Simulation summary

Formula & Space group & experiment & Functional & Mean atomic volume [Å3/atom] \\
\hline
CaIr2O6 & P-31m & - & DFT-r2SCAN & 12.9 \\
V6CrGa & Pm-3 & - & DFT-r2SCAN & 13.1 \\
Pt3Cu4 & I4/mmm & - & PET-OMat-S (machine-learned potential) & 13.5 \\
CsRbMgCrH6 & P3m1 & - & DFT-r2SCAN & 16.8 \\
Co4Cu5AgAl4 & P-1 & - & DFT-r2SCAN & 12.1 \\
Pb2CdSe3 & Immm & - & DFT-PBEsol & 26.4 \\
HfZrSn & P4/nmm & - & MACE-MPA-0 (machine-learned potential) & 22.8 \\
FeAl6Ge2 & P-62m & - & DFT-r2SCAN & 15.8 \\
Ti2Ag & P2/m & - & DFT-PBEsol & 16.4 \\
ordered Rb0.5K0.5MnCl3 & Cmmm & - & PET-OMat-S (machine-learned potential) & 25.9 \\
Hf2SiAsTe2 & P-4m2 & - & r²SCAN+D3(BJ) & 22.8 \\
ordered Sr0.5Ca0.5LaAgTe3 & Pm & - & DFT-PBEsol & 31.3 \\
beta-Ti & - & volume = 17.68 Å³/atom (298 K, diffraction) & DFT-r2SCAN & 17.2 \\
VNbO4 & C2/m & - & DFT-r2SCAN & 12.8 \\
face-centered cubic Au & - & volume = 16.96 Å³/atom (diffraction) & WC & 17.4 \\
Rb3BiS4 & I-43m & - & DFT-r2SCAN & 33.2 \\
Pd2Ni & I4/mmm & - & DFT-r2SCAN & 13.6 \\
ordered Hf1.5Zr0.5WSi3C6 & P31m & - & DFT-r2SCAN & 12.6 \\
PH4I & P4/nmm & - & r²SCAN+D3(BJ) & 15.1 \\
Cu4Ag2Al9 & C2 & - & EAM (force field) & 15.5 \\
TiMnPtAl & F-43m & - & DFT-PBEsol & 13.4 \\
TiPdIn & P-62m & - & DFT-HSE06 & 17.2 \\
AlB3PSb2As & Pm & - & DFT-PBEsol & 17.5 \\
WCuAl & P3112 & - & r²SCAN+SOC & 14.2 \\